Computed values

Q: What does GGA-PBEsol give for orthorhombic TiO₂ (titania) (#62) (+2.25% shear, axes [100] and [010])?
A: The lowest ω_opt(Γ) (< 0 if imaginary) is 30.10 1/cm, the orientationally averaged electronic relative permittivity εr,∞ is 4.351 and the long-wavelength index of refraction (isotropic average) is 2.086.
Experiment gives unstrained TiO2 (orthorhombic) a refractive index of 2.586 (293 K). Experiment gives unstrained TiO2 (rutile, P42/mnm) an electronic permittivity of 7 (single crystal, direction not clearly stated).

Task: estimate the HSE result for a two-dimensional (2D) nanosheet of HfSnS₂Se₂ (remark: doubtful: the gap is so narrow that the bands may be crossed or inverted).
Answer: theoretical band gap 0.11 eV

Task: estimate the GGA-PBEsol result for Sc2In3GaN6 (Cm) (-1.2% biaxial strain in the (001) plane).
Answer: cell volume per atom 11.5 Å^3/atom

Q: What does PBEsol0 give for TiZrO4 (Cmmm)?
A: The theoretical band gap is 4.40 eV.
Measurements on TiZrO4 (alloy, Pbcn) find a band gap of 3.65 eV (diffuse reflectance at room temperature).

Task: estimate the r²SCAN result for tetragonal BaSr₂Ti₃O₉ (#123) ((001) in-plane biaxial strain of +1.6%).
Answer: cell volume per atom 12.5 Å^3/atom

Task: estimate the PBE0@PBE result for RbLiTa2O6 (Fm-3m) (at 2.5 GPa).
Answer: theoretical band gap 4.68 eV

Q: What does GGA-PBE give for tetragonal KLiHI (#99) ((100) in-plane biaxial strain of -1.5%) (remark: doubtful)?
A: The effective mass of electrons is 0.56 mₑ.

Q: What does GGA-PBE give for tetragonal Ba₂FeNbO₆ (BFN) (#123) (+2.4% shear, axes [100] and [001])?
A: The density of states within about 0.2 eV of the Fermi energy is 0.248 states/eV per atom, the spin polarization near the Fermi level is -49.56 %, the maximum local spin moment is 3.536 μ_B, the E(ε) − E(0) is 2.098 meV atom⁻¹ and the τ_shear is 2.047 GPa.